Sc5ZrN6 (space group C2/m)
functional: GGA-PBEsol
minimum nearest-neighbour distance: 2.228 Å

Mn$_2$CoCu$_3$Ni$_2$ (space group Fmmm)
functional: GGA-PBEsol
formation energy: 0.05 eV/atom

GaAlO3 (space group Cm), Pb substituting for Ga (site 2 of 3), 1 in 9
functional: r²SCAN
ΔE$_{sub}$: 3.75 eV

Y$_3$NiIn$_5$, thin film exposing the (10-10) face, thickness t ≈ 13 Å (ordered-cell indices), Cd substitution at the outermost In sites
functional: HISS
computed E$_g$: 0.00 eV

Ga$_4$GeSb$_2$Te (space group I-42m)
functional: HSE
computed E$_g$: 0.77 eV

A15 chromium(111) surface, slab thickness = 5.5 Å
functional: r²SCAN
WF: 3.96 eV
lab value: Cr (phase not stated): work function = 4.5 eV (thermionic)

Mg$_2$GaBiN$_4$ (space group Pmc2$_1$)
functional: GGA-PBEsol
G$_H$: 57.23 GPa
VRH Young's modulus: 148.7 GPa
highest zone-center phonon frequency of the computed cell: 665.4 1/cm
ν (Hill average): 0.299
longitudinal wave velocity of the polycrystalline aggregate: 5.832 km/s
polycrystalline transverse sound velocity: 3.120 km/s

Ca$_3$Pd$_2$Au(110) surface (space group P4/mmm), slab thickness = 9.9 Å
functional: PET-MAD-S 1.6 (machine-learned potential)
specific surface energy: 0.76 J/m²

YInGa$_2$Al$_2$N$_6$ (space group C2)
functional: LAK
V/N: 13.0 Å3/atom

LuWN$_3$ (space group C2/c)
functional: RS-DDH
computed E$_g$: 3.18 eV

TaCrAlC (space group P6$_3$mc)
functional: r2SCAN+SOC
remark: doubtful: the cells may be in different spin or electronic states, so their differences needn't come from the stated change
DOS near E$_F$ (about ±0.2 eV): 0.502 states/eV per atom

NbMo5Ir2 (space group P-4m2), Fe substituting for Mo (site 1 of 2), 1 in 20
functional: GGA-PBEsol
ΔE$_{sub}$: 0.36 eV

Au$_2$Cu$_2$Sn (space group I4mm), Cd substitutional on Au (10-fold site), 1/10 substitution
functional: LDA
DOS near E$_F$ (about ±0.4 eV): 0.295 states/eV per atom

TiNb$_2$(001) surface (space group Cmcm), slab thickness = 11.9 Å
functional: GGA-PBEsol
WF: 4.61 eV

Ir4Ag2Rh (space group Cmcm)
functional: GGA-PBEsol
formation energy: 0.26 eV/atom

tetragonal CsAgCl$_2$(100) surface, slab thickness = 7.4 Å
functional: MGGAC
valence band maximum below the vacuum level: 5.61 eV

K$_2$LiAgSe$_2$ (space group P-4m2)
functional: PET-MAD-S 1.6 (machine-learned potential)
V/N: 25.6 Å3/atom

Pd$_6$SnSb$_2$ (space group P-62m)
functional: HSE
remark: doubtful: it includes the strain energy of another functional's geometry
formation energy: -0.67 eV/atom

TaCuZn$_2$ (space group P4mm)
functional: GGA-PBEsol
DOS near E$_F$ (about ±0.2 eV): 0.394 states/eV per atom
average v$_F$: 6.500 10⁵ m/s
G$_H$: 64.86 GPa
VRH Young's modulus: 169.3 GPa
elastic stiffness coefficient c$_{11}$: 230.3 GPa
elastic stiffness coefficient c$_{12}$: 104.5 GPa

Cs$_2$IBr$_3$F$_2$ (space group I4mm)
functional: HSE
electron effective mass: 0.47 m_e

TlIn5S6 (space group P21/m), Ga substituting for Tl, 1 in 4
functional: HSE
computed largest E$_g$ near the Fermi energy: 1.753 eV
computed energy gap between occupied and unoccupied states: 1.753 eV

Cd$_3$Zn$_5$S$_4$Te$_4$ (space group P3m1)
functional: r²SCAN
unit-cell parameter a: 4.172 Å
lattice constant c: 27.79 Å

η-AuSn4 (space group Ccce)
functional: GGA-PBEsol
formation energy: -0.13 eV/atom
lab value: AuSn4 (Aea2): formation enthalpy = -39.5 kJ/mol (solution calorimetry)

Cs$_2$NbSeCl$_5$ (space group I4mm)
functional: PET-OMAD-S+D3(BJ) (machine-learned potential)
formation energy: -1.67 eV/atom

ZrTaC$_2$ (space group P3m1)
functional: r2SCAN+SOC
DOS near E$_F$ (about ±0.4 eV): 0.249 states/eV per atom

Mg$_3$Zr$_3$Sc (space group Cmcm)
functional: PET-MAD-S 1.6 (machine-learned potential)
V/N: 23.3 Å3/atom

palladium monotelluride (PdTe) (space group R-3m), neutral vacancy on the Te sublattice, cell size N$_{atoms}$ = 28
functional: r2SCAN+rVV10
DOS near E$_F$ (about ±0.4 eV): 0.503 states/eV per atom

PbHgZn$_2$Te$_4$ (space group Pmm2), neutral interstitial Pb, 32-atom simulation cell, with respect to the elemental phases
functional: r2SCAN+SOC
remark: doubtful: it includes the strain energy of another functional's geometry
defect formation enthalpy ΔH$_f$: 1.26 eV

RuSn$_2$(100) surface (space group I4/mcm), slab thickness = 9.5 Å
functional: GGA-PBEsol
WF: 4.34 eV

scheelite-type SrMoO4 (space group I41/a), Ce substituting for Sr, 1 in 4
functional: r²SCAN
net spin magnetic moment per cell: 2.001 Bohr magnetons
max. atomic spin moment m$_s$: 1.010 Bohr magnetons

zirconium pyrophosphate (ZrP$_2$O$_7$) (space group Pnnm), (001) facet, slab thickness = 10.9 Å
functional: TASK
valence band maximum below the vacuum level: 8.54 eV

IrNi$_4$Zn$_5$(110) surface (space group P4/mmm), slab thickness = 8.3 Å
functional: BEEF-vdW
WF: 4.89 eV